Simulation summary

compound; space group; case; functional; result; experiment
SrHg5In; I-4m2; -; r2SCAN; total magnetic moment per atom 0.00 μB/atom; -
La3 Sb1 Se3; R3c; -; r2SCAN+rVV10; total magnetic moment per atom 0.00 μB/atom; -
H2 Rh1 Zr2; I4/mmm; -; r2SCAN; volume per atom 12.6 A^3/atom; -
KTl2AlF6; Fm-3m; -; PBE; "theoretical density 5.67 g/cc; formation energy with respect to competing phases -13 meV/atom; atomization energy per atom 4.26 eV/atom"; -
Cr1 F4 Li1; P21/c; -; r2SCAN+U; enthalpy of formation -3.10 eV/atom; -
PmMg16Al12; I-43m; -; r2SCAN; volume per atom 19.9 A^3/atom; -
β-NaFeO2-type zinc germanium dinitride; -; -; HSE06; "theoretical minimum direct energy gap 3.28 eV; theoretical density 6.06 g/cc; formation energy with respect to competing phases -200 meV/atom"; band gap 3.3 eV (approximate value)
ordered Ba1.5Sr0.5ZnWO6; R3m; -; r2SCAN; enthalpy of formation -2.70 eV/atom; -
lithium cesium tungstate; I-4; -; PBE; "theoretical density 4.27 g/cc; formation energy with respect to competing phases -53 meV/atom; atomization energy per atom 5.61 eV/atom"; -
Au1 La1 Sn1; P63mc; -; r2SCAN; enthalpy of formation -0.80 eV/atom; -
Cu2 Pt1 Rh1 Zn4; I4/mmm; -; r2SCAN; theoretical energy band gap 0.00 eV; -
Mg1 Na3 Nb1 O5; P-1; -; a learned potential, on a structure that the potential relaxed and DFT didn't; equilibrium volume V0 from ML force field relaxation only (no DFT relaxation) 11.20 A^3/atom; -
Fe2 H3 Mn1 O6; Pmn21; transition: Néel; r2SCAN+U fit to orders; "mean-field T_N from exchange constants fitted to magnetic orderings 508 K; Curie–Weiss temperature ΘCW from exchange parameters fitted to magnetic orderings -703 K; width of the magnon spectrum from mapping the energies of magnetic orders onto a spin model 67 meV; magnon velocity vm by energy-mapping analysis 24.2 km s⁻¹"; -
Mo2 Nb2 O11; C2/m; -; r2SCAN; total magnetic moment per atom 0.00 μB/atom; -
Ni2 Se4 V1; C2/m; -; r2SCAN; enthalpy of formation -0.55 eV/atom; -
NiMnO(AsO4); C2/c; -; r2SCAN+U; enthalpy of formation -1.59 eV/atom; -
Na2Ti3Cl8; R-3m; -; r2SCAN; volume per atom 23.8 A^3/atom; volume 24.20 Å³/atom (diffraction)
Be3 Mn2 Si1; R-3m; -; r2SCAN; volume per atom 9.8 A^3/atom; -
ordered AsSe0.5S0.5; P1; -; HSE06; theoretical minimum direct energy gap 1.74 eV; -
Cs1 F6 Sb1 Tl2; R3; -; r2SCAN+rVV10; volume per atom 20.5 A^3/atom; -
Lu8 O16 Sr3 Zn1; Pm; -; HSE06; "theoretical minimum direct energy gap 5.14 eV; theoretical density 8.62 g/cc"; -
Ta1 Te4 Tl3; I-43m; -; HSE06; theoretical minimum direct energy gap 2.00 eV; -
LiCaVO4; Imma; -; r2SCAN+U; total magnetic moment per atom 0.00 μB/atom; -
F6 Fe1 Mg1; C2/c; -; r2SCAN+U; enthalpy of formation -2.73 eV/atom; -
ordered Ba0.5Sr1.5NbMoO6; P222; -; r2SCAN; enthalpy of formation -2.91 eV/atom; -
Ag1 Cl6 Ta1; R-3; -; r2SCAN; "theoretical density 4.14 g/cc; formation energy with respect to competing phases 2 meV/atom; atomization energy per atom 3.68 eV/atom"; -
C1 N1 Ti2; R-3m; -; PBE; enthalpy of formation -1.31 eV/atom; -
Be3 Cu1; P-4m2; -; PBE; bulk modulus K 134 GPa; -
Co1 F1 Rb2 Se2; P-3m1; -; HSE06; theoretical energy band gap 1.71 eV; -
CsLaSe2; R-3m; -; r2SCAN; enthalpy of formation -2.09 eV/atom; -
F4 Ho1 Rb1; P6/mmm; -; r2SCAN+rVV10; enthalpy of formation -3.98 eV/atom; -
B1 Pt7 Rh2; R3m; -; PBE; total magnetic moment per atom 0.00 μB/atom; -